{"formula": "CdZn2Se3 (cadmium zinc selenide)", "sg": "P63mc, no. 186", "xc": "PBEsol", "computed electronic band gap [eV]": 0.77}
{"formula": "ZnSiO3", "sg": "Imm2, no. 44", "case": "started as Imm2", "xc": "r2SCAN", "computed electronic band gap [eV]": 3.26}
{"formula": "InGa3TeSe3", "sg": "P3m1", "case": "+3% uniaxial strain along [11-20]", "xc": "LDA", "computed electronic band gap [eV]": 0.00}
{"formula": "SnSi4C5", "sg": "P3m1, no. 156", "xc": "GW (G0W0@PBE)", "computed electronic band gap [eV]": 1.30}
{"formula": "Li6O2ClBr", "sg": "P4/mmm, no. 123", "case": "+2.4% uniaxial strain along [001]", "xc": "HSE06@PBE", "computed electronic band gap [eV]": 6.01}
{"formula": "HfSnO4 (hafnium tin oxide)", "sg": "P-4m2, no. 115", "xc": "LDA", "computed electronic band gap [eV]": 2.04}
{"formula": "GeO2", "sg": "I-4m2, no. 119", "xc": "HSE06@PBE", "computed electronic band gap [eV]": 5.40, "experiment": "GeO2 (rutile, P42/mnm): band gap = 4.68 eV (10 K, optical absorption)"}
{"formula": "intermetallic PtCu4", "sg": "R-3m, no. 166", "case": "+1.5% biaxial strain in the (0001) plane", "xc": "LDA (VWN)", "computed electronic band gap [eV]": 0.00}
{"formula": "CdSn2ZnO4 (cadmium tin zinc oxide)", "sg": "P4mm, no. 99", "xc": "r2SCAN", "computed electronic band gap [eV]": 1.24}
{"formula": "Ag2TaNbO6 (silver tantalum niobium oxide)", "sg": "R-3, no. 148", "xc": "PBE", "computed electronic band gap [eV]": 1.41}
{"formula": "AgAlAs2P2", "sg": "C2, no. 5", "xc": "r2SCAN", "computed electronic band gap [eV]": 1.15}
{"formula": "Ta3WC4 (tantalum tungsten carbide)", "sg": "C2/m, no. 12", "case": "C2/m order with 46% unlike pairs", "xc": "PW91", "computed electronic band gap [eV]": 0.00}
{"formula": "Mg2CdZnO4", "sg": "P4mm", "case": "+1.6% uniaxial strain along [110]", "xc": "LDA", "computed electronic band gap [eV]": 0.66}
{"formula": "intermetallic Co3Ni4Cu", "sg": "P3m1, no. 156", "xc": "PBEsol", "computed electronic band gap [eV]": 0.00}
{"formula": "tetragonal SrZrO3", "sg": "I4/mcm", "xc": "PBEsol", "computed electronic band gap [eV]": 3.58}
{"formula": "CuZn5O6 (copper zinc oxide)", "sg": "P-4m2, no. 115", "xc": "PBE", "computed electronic band gap [eV]": 0.00}
{"formula": "BaSrTi2O6 (barium strontium titanium oxide)", "sg": "Fm-3m, no. 225", "case": "-4.5% biaxial strain in the (001) plane, other dimensions held", "xc": "PBE", "computed electronic band gap [eV]": 1.87, "experiment": "Ba0.5Sr0.5TiO3 (alloy, Pm-3m): optical gap = 3.05 eV (film, spin-coated at 5500 rpm on Si(100), annealed 850 C, reflectance Tauc plot)"}
{"formula": "SnGeSeTe", "sg": "R3m, no. 160", "xc": "optB88-vdW", "computed electronic band gap [eV]": 0.54}
{"formula": "Se", "sg": "C2/m, no. 12", "case": "at 1.5 GPa", "xc": "PBE+D3(BJ)", "computed electronic band gap [eV]": 0.00, "experiment": "Se (hexagonal selenium, P3121) at ambient pressure: band gap = 1.8 eV (quoted experimental value)"}
{"formula": "BiI3 (bismuth iodide)", "sg": "P-31m, no. 162", "xc": "rev-vdW-DF2", "computed electronic band gap [eV]": 2.13, "experiment": "BiI3 (trigonal layered, R-3): band gap = 1.73 eV (bulk)"}
{"formula": "TaNbSe5 (tantalum niobium selenide)", "sg": "P2/m, no. 10", "xc": "HSE06", "computed electronic band gap [eV]": 0.00}
{"formula": "SrPt2BiP (strontium platinum bismuth phosphide)", "sg": "I4mm, no. 107", "xc": "LDA", "computed electronic band gap [eV]": 0.00}
{"formula": "CuCl2 (copper chloride)", "case": "2D sheet, +1.5% uniaxial strain in its plane, at right angles to a shortest lattice vector", "xc": "WC", "computed electronic band gap [eV]": 0.00}
{"formula": "Hf3ZrN4 (hafnium zirconium nitride)", "sg": "Pm-3m, no. 221", "xc": "PBE", "computed electronic band gap [eV]": 0.00}
{"formula": "Sc2GaAlO6 (scandium gallium aluminum oxide)", "sg": "P-6m2, no. 187", "case": "+2.4% uniaxial strain along [11-20]", "xc": "PBEsol", "computed electronic band gap [eV]": 3.17}
{"formula": "B4 ZnO", "case": "+0.75% biaxial strain in the (0001) plane", "xc": "PBEsol", "computed electronic band gap [eV]": 0.73, "experiment": "unstrained ZnO (P63mc): band gap = 3.2 eV (bulk)"}
{"formula": "SnZnO2 (tin zinc oxide)", "sg": "Pm, no. 6", "case": "at 4 GPa", "xc": "HSE06", "remark": "doubtful: the step to a band edge, which was taken from another method's bands, may not hold here", "computed electronic band gap [eV]": 0.27}
{"formula": "V2W3N5 (vanadium tungsten nitride)", "sg": "P-6m2, no. 187", "xc": "vdW-DF-cx", "computed electronic band gap [eV]": 0.00}
{"formula": "rock-salt BaS", "xc": "r2SCAN", "computed electronic band gap [eV]": 2.58, "experiment": "band gap = 4.0 eV"}
{"formula": "GaAlN2 (gallium aluminum nitride)", "sg": "P3m1, no. 156", "case": "+2% uniaxial strain along [1-100]", "xc": "GLLB-SC", "computed electronic band gap [eV]": 4.01}
{"formula": "K3Cl2Br", "sg": "P-3m1, no. 164", "xc": "GW (G0W0@PBE)", "computed electronic band gap [eV]": 7.12}
{"formula": "SiPb", "sg": "I-4m2, no. 119", "xc": "PBEsol+SOC", "computed electronic band gap [eV]": 0.00}